crystal, symmetry, case, theory, volume [Å³ per atom], measured
zinc-blende ZnS, F-43m, -, PBE, 20.2, volume = 19.84 Å³/atom (diffraction)
tetragonal Ba2TaRuO6, P4/mmm, -, r²SCAN, 13.4, -
trigonal GaSbO4, P3121, -, SevenNet-0 (machine-learned potential), 16.1, -
monoclinic Pd2Au3Ag, C2/m, (001) plane strained biaxially by +1%, r²SCAN, 16.8, -
chalcopyrite AgGaS2, I-42d, started as I-42d, PW91, 22.1, volume = 21.15 Å³/atom (diffraction)
tetragonal ordered Mg0.5Zn2.5Sb2, P-42m, -, LDA, 24.5, -
Ag, R-3m, -, PBEsol, 16.7, Ag (Fm-3m): volume = 16.87 Å³/atom (diffraction)
orthorhombic GdRhB2, Pnma, -, PBE+U, 12.9, -